| Formula | Space group | System | Functional | Remark | Result | expt. |
|---|---|---|---|---|---|---|
| AgZn3InS5 | P1 | at 3 GPa | HSE | - | computed direct band gap 2.571 eV | - |
| BeZnS2 | R3m | -0.8% biaxial strain in the (0001) plane | r²SCAN | - | computed direct band gap 3.873 eV | - |
| NaAg2ScCl6 | R-3 | +1% uniaxial strain along [1-100] | GGA-PBEsol | - | computed direct band gap 2.909 eV | - |
| Sr4Sb2O | I4mm | - | HSE | - | computed direct band gap 1.722 eV | - |
| SrPdO3 | C2/m | on the lattice of BaPdO3 | GGA-PBEsol | - | computed direct band gap 1.571 eV | - |
| IrAlF6 | R-3 | - | HISS | - | computed direct band gap 5.796 eV | - |
| InAl2N3 | P3m1 | +2.25% biaxial strain in the (10-10) plane | HSE | - | computed direct band gap 1.870 eV | - |
| ordered Rb2Se0.5Te0.5 | R-3m | -3.6% biaxial strain in the (11-20) plane | r2SCAN+D4 | - | computed direct band gap 2.339 eV | - |
| Sr2GeSe4 | Ama2 | -1.5% biaxial strain in the (001) plane | DFT-LDA | - | computed direct band gap 1.610 eV | unstrained Sr2GeSe4 (Ama2): band gap 2.0 eV (optical) |
| BaCdO2 | R-3m | - | DFT-LDA | - | computed direct band gap 2.105 eV | - |
| ordered Sn0.25Si0.25Ge0.5 | Pmm2 | at 1.5 GPa | HSE | - | computed direct band gap 0.615 eV | - |
| ZnH4O2BrCl | Cm | - | HSE | - | computed direct band gap 4.771 eV | - |
| Br3F | Cmc21 | at 6 GPa | GGA-PBEsol | - | computed direct band gap 1.523 eV | - |
| GaAlB3N5 | R3m | +0.75% biaxial strain in the (0001) plane | r²SCAN | - | computed direct band gap 4.099 eV | - |
| LaBi2O4Cl | P4/mmm | - | r²SCAN | - | computed direct band gap 2.092 eV | LaBi2O4Cl (P21/c): band gap 2.79 eV (powder, optical absorption edge) |
| GaBr2I | P-1 | at 2 GPa | rVV10 | - | computed direct band gap 2.173 eV | - |
| ordered In0.2Ga0.6Al0.2As0.4Sb0.6 | Cm | at 6 GPa | CAM-B3LYP | - | computed direct band gap 4.100 eV | - |
| SrO3 | Aea2 | at 10 GPa | DD-PBE0 | - | computed direct band gap 6.433 eV | - |
| tellurium dioxide | Fdd2 | +3% biaxial strain in the (001) plane | PBE0 | - | computed direct band gap 5.584 eV | unstrained TeO2 (alpha-TeO2 (paratellurite), P41212): smallest direct gap 3.79 eV (powder, diffuse reflectance spectroscopy) |
| PbO2 | I4/m | - | DFT-LDA | - | computed direct band gap 0.621 eV | - |
| NaCdP | F-43m | - | r2SCAN+D3(BJ) | - | computed direct band gap 0.589 eV | - |
| RaNaSF | P4/nmm | - | HISS | - | computed direct band gap 4.508 eV; harmonic mean of the directional hole effective masses 1.161 mₑ; G_VRH 21.77 GPa; Hill-averaged Young's modulus 55.59 GPa; C11 82.91 GPa; C12 16.72 GPa | - |
| B3N2P | I-4m2 | +4.5% uniaxial strain along [100] | GW (G₀W₀@PBE) | - | computed direct band gap 2.273 eV | - |
| SrSnTe2 | R-3m | - | WC | - | computed direct band gap 1.100 eV | - |
| ordered MgGe0.5Si0.5N2 | I-4 | - | B3PW91 | - | computed direct band gap 5.282 eV | - |
| ordered In0.5Ga0.5BN2 | I-42m | +1.6% uniaxial strain along [001] | HSE | - | computed direct band gap 3.155 eV | - |
| monoclinic tungstic oxide | P21/c | +2% uniaxial strain along [010] | r2SCAN0+SOC | doubtful: the cells may differ in a second way, such as a distortion that only some of them made, so their differences needn't come from the stated change | computed direct band gap 3.969 eV; ΔE vs. the undeformed cell 1.608 meV/atom; longitudinal stress in uniaxial tension (+) or compression (−) 1.394 GPa | unstrained WO3 (P21/c): smallest direct gap 3.5 eV (direct optical gap, photoelectrochemical) |
| CsSn2F5 | I4/mmm | on the lattice of CsPb2F5 | GGA-PBEsol | - | computed direct band gap 2.862 eV | - |
| Ca2CdSbBi | Cmc21 | on the lattice of Ca2MgSbBi | HSE | - | computed direct band gap 0.717 eV | - |
| ordered Cs0.5K0.5AsO2 | C2 | - | r2SCANh | - | computed direct band gap 3.852 eV | - |
| ordered In0.5Ga0.5S0.5Se0.5 | P3m1 | +0.75% biaxial strain in the (0001) plane | r2SCAN+D3(BJ) | - | computed direct band gap 0.833 eV | - |
| Cs2AgBiBr6 | Fm-3m | - | AM05 | - | computed direct band gap 2.259 eV | Cs2AgBiBr6 (Fm-3m): smallest direct gap 2.5 eV (film, optical absorption) |